Compound; Space group; System; expt.; Functional; Remark; Result
V5Si; R-3m; -; -; HISS; doubtful: the cells may differ in a second way, such as a distortion that only some of them made, so their differences needn't come from the stated change; softest optical mode frequency at q = 0 (negative if unstable) -41.93 cm-1
V4In3; P6/mmm; -; -; hybrid DFT (HSE06); "not the ground state; doubtful"; E_form 0.39 eV/atom
Mn2PtGe; P4/mmm; -3.6% [100] uniaxial strain; -; SCAN; -; net magnetization 1.98 μ_B/atom
YbOCl; R-3m; at 2 GPa; -; DFT (LDA); 4f levels left out; calculated band gap Eg 4.31 eV
KLaO2; R3m; -; -; PET-OMat-S (machine-learned potential); -; "C11 148.5 GPa; C12 48.73 GPa; C13 14.38 GPa; C33 97.51 GPa; C44 -6.10 GPa"
TiAl3-type Pd3In; I4/mmm; under an applied pressure of 7.5 GPa; -; DFT (r2SCAN); without LO-TO splitting; highest optical phonon frequency at Γ 221 cm-1
In3GaPSb3; R3m; -; -; DFT-PBEsol; -; cell volume per atom 30.7 A^3/atom
W2MoPd; P4/mmm; -; -; DFT-PBEsol; -; compression modulus 283 GPa
LiS (lithium persulfide); P-1; -; -; DFT (r2SCAN); -; static εr 8.8
Sc4SnO8; C2/m; -; -; DFT (r2SCAN); -; "softest optical mode frequency at q = 0 (negative if unstable) 105.5 cm-1; mean high-frequency relative permittivity 3.809; directionally averaged long-wavelength refractive index 1.952"
GaVO4 (gallium vanadate); I-4; -; -; DFT-PBEsol; -; electron band mass 2.31 m_e
ScTiRe4; F-43m; -; -; DFT (LDA); -; D(E) averaged from about 0.4 eV below to about 0.4 eV above EF 0.943 states/eV per atom
Pt4S3Se3Te2; P3m1; in the unit cell of Hf4S3Se3Te2; -; DFT (r2SCAN); doubtful: the gap is so narrow that the bands may be crossed or inverted; calculated Eg^dir 0.931 eV
GaPbO3; P-31m; in the unit cell of AlPbO3; -; PBE0-1/3+SOC; -; calculated Eg^dir 3.541 eV
BeZnTe2; P-4m2; +1.5% [001] uniaxial strain; -; DFT-PBEsol; -; "softest optical mode frequency at q = 0 (negative if unstable) 71.84 cm-1; mean high-frequency relative permittivity 8.325; directionally averaged long-wavelength refractive index 2.885"
Sr3Hf3Sb2P4; P-1; in the unit cell of Ba3Hf3Sb2P4; -; DFT-PBEsol; -; softest optical mode frequency at q = 0 (negative if unstable) 62.71 cm-1
Ca2ZnAl3; R-3m; -; -; MACE-MPA-0 (machine-learned potential); without LO-TO splitting; highest optical phonon frequency at Γ 261 cm-1
Y3GaN; Pm-3m; -; -; rev-vdW-DF2; -; cell volume per atom 21.0 A^3/atom
MnTa2O6; C2/m; on the lattice of MnV2O6; -; DFT (r2SCAN); -; "⟨dNN⟩ 1.856 Å; mean distance between the tantalum site and the 4 closest atoms 1.855 Å"
Rb5LiO6; Imm2; -; -; DFT-PBEsol; -; "G_VRH 8.54 GPa; E_VRH 22.95 GPa; maximum zone-centre vibrational frequency of the computational cell 870.8 cm-1; Hill-averaged Poisson ratio 0.344; isotropic aggregate VP 3.176 km s⁻¹; polycrystalline transverse sound velocity 1.547 km s⁻¹"
B19 VPt; Pmma; +0.8% [010] uniaxial strain; unstrained VPt (P4/mmm): volume = 14.08 Å³/atom (diffraction); MEAM (force field); -; cell volume per atom 14.1 A^3/atom
Ti2GaN; R3m; in the unit cell of Ti2AlN; -; PBEsol+SOC; -; "D(E) averaged from about 0.2 eV below to about 0.2 eV above EF 0.470 states/eV per atom; mean Fermi speed 3.267 10⁵ m/s"
Ta2TiSnS8; P-1; -; -; rev-vdW-DF2; -; calculated band gap Eg 0.00 eV
Cu4TiTeS3; Cm; -; -; PET-OMAD-S (machine-learned potential); -; E_form -0.54 eV/atom